Computed values

DFT (r2SCAN) gives calcite lutetium orthoborate ((0001) biaxial strain, ε = -1%) an εzz (z normal to the (0001) plane) of 1.237 %.
PET-OMat-S (machine-learned potential) gives Sn2CGe [P-4m2] a lowest optical-branch frequency at the BZ center (negative for an imaginary mode) of 75.25 1/cm.
rigid-ion Morse (force field) gives MgZn2O3 [I-4m2] (+1% (100) biaxial strain, out-of-plane dimension fixed) an elastic strain energy of 2.275 meV per atom and a half-trace of the in-plane stress tensor (compression negative) of 3.021 GPa.
hybrid DFT (HSE06) gives KTaO3 [Pm-3m] a calculated electronic band gap of 3.60 eV. In the lab, KTaO3 (Pm-3m) shows a band gap of 3.5 eV (powder, diffuse reflectance).
RPBE predicts that BaSrV2S6 [P-6m2] has an average DOS within approximately ±0.2 eV of the Fermi level of 0.669 states/eV per atom, a spin polarization near the Fermi level of 79.24 % and a max. atomic spin moment ms of 0.961 μB.
PET-OMat-S (machine-learned potential) gives Ni3Sn2Sb2 [Cm] (-2.4% (001) biaxial strain, out-of-plane dimension fixed) an elastic strain energy of 15.81 meV per atom and a half-trace of the in-plane stress tensor (compression negative) of -6.103 GPa.
rSCAN gives corundum V2O3 [R-3c] (at 15 GPa) a calculated electronic band gap of 0.00 eV. In experiments on V2O3 (phase not stated) at ambient pressure, the band gap is 0.6 eV (approximate, insulating phase below about 150 K).
DFT (PBE) gives a 2D form of Pt2ZrTiS8 (lattice fixed to that of Hf2ZrTiS8) a ⟨dNN⟩ of 2.450 angstrom, a z_max − z_min of the atomic positions of 2.845 angstrom and an avg. NN distance at the Pt site (6 neighbors) of 2.434 angstrom.